Crystal, Symmetry, measured, Method, Result
AlGa2N3, #156, -, DFT-PBEsol, C33 406.9 GPa; C44 94.59 GPa; VRH Poisson's ratio 0.260; Vickers hardness H_V from an empirical formula 16.64 GPa; longitudinal wave speed c_L in a polycrystal 8.075 km s⁻¹; S-wave velocity of the polycrystalline material 4.599 km s⁻¹
wurtzite zinc monoselenide, #186, "ZnSe (F-43m): longitudinal speed of sound = 4.58 km/s, transverse speed of sound = 2.46 km/s; ZnSe (sphalerite, F-43m): Debye temperature = 278 K (0 K); ZnSe (zinc blende, F-43m): Poisson's ratio = 0.28", PBE+D3(BJ), C33 122.9 GPa; C44 21.98 GPa; VRH Poisson's ratio 0.314; longitudinal wave speed c_L in a polycrystal 4.337 km s⁻¹; S-wave velocity of the polycrystalline material 2.260 km s⁻¹; Θ_D (elastic) 265.2 K
SnBiSbS4, #160, -, DFT (LDA), C33 59.40 GPa; C44 38.80 GPa; VRH Poisson's ratio 0.237
Sc2AlN3, #139, -, DFT-PBE, C33 370.1 GPa; C44 178.0 GPa
BiSbSTe2, #160, -, PBE+D3(BJ), C33 45.00 GPa; C44 28.03 GPa; VRH Poisson's ratio 0.243
Cd2ZnTe3, #156, -, DFT-PBE, C33 69.33 GPa; C44 13.90 GPa; VRH Poisson's ratio 0.317; longitudinal wave speed c_L in a polycrystal 3.259 km s⁻¹; S-wave velocity of the polycrystalline material 1.687 km s⁻¹; Θ_D (elastic) 174.1 K
ordered AlP0.5Sb0.5, #115, -, DFT-PBEsol, C33 99.61 GPa; C44 44.85 GPa
PbSi5N8, #166, -, DFT-PBE, C33 460.1 GPa; C44 172.5 GPa
ordered Si0.5Ge0.5, #119, -, PW91, C33 128.5 GPa; C44 64.87 GPa; VRH Poisson's ratio 0.208; Vickers hardness H_V from an empirical formula 8.150 GPa; longitudinal wave speed c_L in a polycrystal 6.224 km s⁻¹; S-wave velocity of the polycrystalline material 3.779 km s⁻¹
Li3Ag, #194, -, PBE+D3(BJ), C33 65.64 GPa; C44 15.08 GPa; VRH Poisson's ratio 0.280; longitudinal wave speed c_L in a polycrystal 3.882 km s⁻¹; S-wave velocity of the polycrystalline material 2.147 km s⁻¹; Θ_D (elastic) 285.3 K
ordered Mo0.5W0.5S2, #187, -, rVV10, C33 57.00 GPa; C44 14.05 GPa; VRH Poisson's ratio 0.238
trigonal tellurium, -, "C33 = 71.7 GPa (single crystal), C44 = 30.94 GPa (trigonal, single crystal, 298 K), Poisson's ratio = 0.33 (hexagonal), longitudinal speed of sound = 2610 m/s, transverse speed of sound = 1.41 km/s (polycrystal, 98% dense, ultrasonic pulse-echo), Debye temperature = 153 K (trigonal)", r2SCAN+D3(BJ)-ATM, C33 68.53 GPa; C44 30.19 GPa; VRH Poisson's ratio 0.218; longitudinal wave speed c_L in a polycrystal 2.582 km s⁻¹; S-wave velocity of the polycrystalline material 1.550 km s⁻¹; Θ_D (elastic) 156.5 K
In2AlP2As, #156, -, DFT (LDA), C33 137.8 GPa; C44 31.43 GPa; VRH Poisson's ratio 0.285; Vickers hardness H_V from an empirical formula 5.401 GPa; longitudinal wave speed c_L in a polycrystal 5.126 km s⁻¹; S-wave velocity of the polycrystalline material 2.809 km s⁻¹
BaCa2PbSe, #123, -, WC, C33 85.83 GPa; C44 8.83 GPa
ordered Sn0.25Si0.75, #115, -, DFT (r2SCAN), C33 132.6 GPa; C44 62.78 GPa
ordered Ba0.5Sr0.5ZrO3, #123, -, DFT-PBEsol, C33 331.7 GPa; C44 77.52 GPa; VRH Poisson's ratio 0.256; longitudinal wave speed c_L in a polycrystal 7.076 km s⁻¹; S-wave velocity of the polycrystalline material 4.052 km s⁻¹; Θ_D (elastic) 550.7 K